DFT results

Measurements on BaFe2Se3 (Pnma) find an ordered moment of 2.75 μB (for Fe, 5 K, neutron powder diffraction).
Q: What does GGA-PBEsol give for BaFe2Se3 in Pnma?
A: The spin moment at the Fe site is 2.05 Bohr magnetons.